According to PW91, Cs2SnSiO4 (P-3m1) has a heat of formation of -1.3 eV atom⁻¹.
According to HSE06, rhombohedral NaYbSe2 (R-3m) (remark: 4f levels left out) has a theoretical band-gap energy of 2.8 eV. When NaYbSe2 (R-3m) is measured, the band gap is 1.9 eV (optical absorption).
At the HSE06@PBE level, orthorhombic ordered Mg0.25Cd0.5Zn0.25Se (Amm2) shows a theoretical band-gap energy of 1.9 eV.
At the PET-OMat-S+D3(BJ) (machine-learned potential) level, monoclinic ordered ZnS0.5Se0.5 (Cm) shows a mean atomic volume of 21 Å³ per atom.
At the PET-OMAD-S (machine-learned potential) level, orthorhombic Mo2RuCuAl8 (Pmm2) shows a mean atomic volume of 18 Å³ per atom.
According to PBE+D3(BJ), monoclinic ordered InTe0.5Se0.5 (Cm) (-3.6% equibiaxial strain in (001), other strain components zero) (remark: doubtful) has a hole effective mass (harmonic mean over directions) of 0.249 m_e and a strain-induced change in total energy of 21.20 meV atom⁻¹.
According to r2SCAN, rhombohedral ordered Hf0.5Zr0.5W0.5Mo1.5 (R3m) (-3% (0001) biaxial strain) has a density of states N(E) averaged over approximately E_F ± 0.2 eV of 0.454 states/eV per atom.
At the LDA level, antifluorite Na2O (uniaxial ε_[111] = +2.4%, ε_⊥ = 0) shows a lowest zone-center optical phonon frequency (negative if imaginary) of 243.8 cm⁻¹, an average high-frequency dielectric constant of 3.166 and a n_∞ (orientational average) of 1.779.